DFT results

r²SCAN gives soda niter (sodium nitrate) ([11-20] axis strained uniaxially by +1%) a mean electron mass of 2.52 m_e.
vdW-DF-cx predicts that tetragonal Nb1 O6 Sn1 Sr2 (P4/mmm, No. 123) has a density of states within about 0.2 eV of the Fermi level of 0.284 states/eV per atom.
GGA-PBEsol predicts that triclinic Ge1 K1 Li3 O4 (P-1, No. 2) has a volume of 11.2 Å³/atom.
rev-vdW-DF2 predicts that trigonal C7 Ge1 Sn8 (P3m1, No. 156) has a density of 6.538 g/cm³, a mean distance to the nearest neighbour of 2.232 Å, a lattice constant a of 3.622 Å, a lattice constant c of 24.74 Å and a mean distance from the Sn site to its first shell of neighbours of 2.210 Å.
GFN1-xTB (tight binding) predicts that trigonal Mo1 Se8 Ta1 W2 (P3m1, No. 156) (ε_biax = -3.6% in the (0001) plane) has a volume of 17.8 Å³/atom.
RPBE gives orthorhombic Fe1 Ni1 (Imma, No. 74) (remark: doubtful: it includes the strain energy of another functional's geometry) an energy of formation of 0.00 eV/atom.
PW91 predicts that orthorhombic Ni1 Pt1 Si2 (Pmn2₁, No. 31) ([010] axis strained uniaxially by +1.5%) has a density of states within about 0.2 eV of the Fermi level of 0.275 states/eV per atom.
GFN1-xTB (tight binding) gives trigonal Mo3 Nb1 S4 Se4 (P3m1, No. 156) (ε_biax = +3% in the (0001) plane) (remark: doubtful: it relaxed to a cell whose proportions differ from the given one's by over 8%) a volume of 19.2 Å³/atom.
r²SCAN gives tetragonal strontium aluminum niobate (P4/mmm, No. 123) (ε_biax = -3% in the (100) plane) (remark: doubtful) a hole mass (harmonic mean over directions) of 1.264 m_e.
GGA-PBEsol predicts that Pb6Sn2Se3Te5 (Amm2) (-0.5% biaxial strain in the (001) plane) has a volume of 30.7 Å³/atom.
HSE06 predicts that a sheet of Hf1 Se1 Te1 (remark: doubtful) has an ionization energy of 5.84 eV.
rev-vdW-DF2 predicts that trigonal Te (P3221) (+3.6% uniaxial strain along [0001]) has an energy relative to the unstrained cell of 6.267 meV/atom and a uniaxial stress, positive in tension of 1.693 GPa.
rigid-ion Morse (force field) gives Sn2GeSiO8 (Pm) (+0.5% biaxial strain in the (001) plane) an energy relative to the unstrained cell of 0.583 meV/atom and a mean in-plane stress, positive in tension of 1.824 GPa.
When unstrained CdS (F-43m) is measured, the volume is 24.81 Å³/atom (diffraction). revPBE+D3 predicts that zinc-blende cadmium sulphide (F-43m, No. 216) ([111] axis strained uniaxially by -0.75%) has a volume of 24.6 Å³/atom.
rigid-ion Morse (force field) gives monoclinic O4 Si1 Sn1 (P2₁/c, No. 14) (at 8 GPa) a volume of 9.8 Å³/atom.
In the lab, TiO2 (tetragonal) shows a density of 4.27 g/cm³. GGA-PBEsol predicts that TiO2 (P3221) has a density of 2.242 g/cm³, a mean distance to the nearest neighbour of 1.810 Å, a lattice constant a of 5.714 Å, a lattice constant c of 6.277 Å and a shortest distance from Ti to another atom of 1.810 Å.
MACE-MPA-0 (machine-learned potential) predicts that orthorhombic C4 Hf2 Nb1 V1 (Pmmm, No. 47) (ε_biax = -3% in the (001) plane) has an energy relative to the unstrained cell of 39.24 meV/atom and a mean in-plane stress, positive in tension of -19.11 GPa.
In the lab, unstrained Si3N4 (c (cubic), Fd-3m) shows a band gap of 4.8 eV. HSE06 gives beta-silicon nitride (ε_biax = +0.8% in the (0001) plane) a calculated smallest direct gap of 6.065 eV.
Stillinger-Weber (force field) gives CdZnSeTe (P3m1) (+1% biaxial strain in the (0001) plane) (remark: without LO-TO splitting) a top optical phonon of 296 cm-1.
GGA-PBEsol gives monoclinic Ag5 Ba2 La1 S6 (C2/m, No. 12) (ε_biax = -1.2% in the (001) plane) a calculated smallest direct gap of 1.341 eV.
In the lab, unstrained Ge (4-layer polytype, P63/mmc) shows a highest zone-centre phonon of 299 cm⁻¹ (powder, Raman). LDA gives hexagonal-diamond germanium (ε_biax = -1.6% in the (10-10) plane) (remark: doubtful: the k-mesh, or the interpolation on it, may be too coarse; without LO-TO splitting) a top optical phonon of 302 cm-1.
GGA-PBEsol gives Si2As2O (Cmc21) a hole mass (harmonic mean over directions) of 0.594 m_e.
Measurements on ZrGeO4 (I41/a) find a highest zone-centre phonon of 802 cm⁻¹ (powder, Raman spectroscopy). r²SCAN predicts that orthorhombic zirconium germanate (Cmmm, No. 65) (remark: without LO-TO splitting) has a top optical phonon of 805 cm-1.
GGA-PBE gives a sheet of MoSSe (+1% biaxial strain in its plane) (remark: doubtful) an electron affinity of 3.87 eV.
LDA gives trigonal Cd1 I6 Pb2 (P3m1, No. 156) a mean electron mass of 0.49 m_e.
rSCAN predicts that MgCdCuO3 (Cmcm) (remark: doubtful: it includes the strain energy of another functional's geometry) has an energy of formation of -1.55 eV/atom.
GGA-PBEsol gives hexagonal Al1 Ga1 O6 Sc2 (P-6m2, No. 187) a lattice constant a of 3.254 Å, a lattice constant c of 11.61 Å, a density of 4.408 g/cm³, a mean distance to the nearest neighbour of 1.939 Å, a shortest distance from O to its first shell of neighbours of 1.857 Å and a longest distance from O to its first shell of neighbours of 2.126 Å.
GGA-PBEsol predicts that tetragonal Ge1 Hf1 O8 Si2 (I-4m2, No. 119) (-3% (001) biaxial strain, out-of-plane dimension fixed) has a calculated smallest direct gap of 2.211 eV.
PBE+D3(BJ) gives Li3AgCl3Br (I4mm) (+2% uniaxial strain along [110], other dimensions held) a calculated smallest direct gap of 3.201 eV.
LDA gives rhombohedral Bi1 Te3 Y1 (R3m, No. 160) a calculated smallest direct gap of 0.866 eV.
LDA predicts that orthorhombic Ba1 O6 Sn1 Sr1 Ti1 (Pmmm, No. 47) (+2.4% (100) biaxial strain, out-of-plane dimension fixed) has a hole mass (harmonic mean over directions) of 1.100 m_e and a mean in-plane stress, positive in tension of 9.243 GPa.
WC gives rhombohedral Cu1 Ru1 Se1 Te1 (R3m, No. 160) (remark: doubtful: it includes the strain energy of another functional's geometry) an energy of formation of 0.11 eV/atom.